According to HSE06+D3, cubic Laves phase Ir2Gd has a net magnetic moment of 2.36 μB/atom. Experimentally, it has a saturation moment per atom of 2.3 μB (MgCu2 type, 0 K).

According to hybrid DFT (HSE06), zircon VErO4 (remark: 4f levels left out) has a calculated least direct gap of 4.58 eV.

At the hybrid DFT (HSE06) level, CaF2-type CoSi2 shows a lattice constant a of 5.296 Å. As measured, it has a = 5.37 Å (CaF2 type).

At the BEEF-vdW level, Tl-2212 (Cu2CaBa2Tl2O8) shows a lattice constant a of 3.915 Å and a lattice constant c of 30.445 Å. When it is measured, a = 3.85 Å.

At the vdW-DF2 level, ferroelectric NbLiO3 shows a bulk modulus of 105 GPa. Measurements on it find a bulk modulus of 117.38 GPa (trigonal, single crystal, 298 K, Hill average of single-crystal constants, adiabatic, ultrasonic pulse).

According to rev-vdW-DF2, CrSb2 (Pnnm) has a longitudinal speed of sound of 4.37 km/s, a transverse speed of sound of 2.58 km/s and a Debye temperature of 298 K. Experiment gives it a Debye temperature of 290 K (marcasite/loellingite type, 90 K, calorimetric, maximum of the temperature-dependent Debye temperature).

At the MS2 level, Hg3Bi2S2Cl8 (C2/m) shows a lattice constant a of 13.046 Å, a lattice constant b of 7.479 Å, a lattice constant c of 9.398 Å and a cell angle β of 117.20 degrees. Experiment gives it a = 12.938, b = 7.383, c = 9.261 Å (on the paper's own axes).

At the r2SCAN0 level, CrB-type NiPr shows a volume of 22.2 Å³/atom. As measured, NiPr (Cmcm) has a volume of 22.06 Å³/atom (diffraction).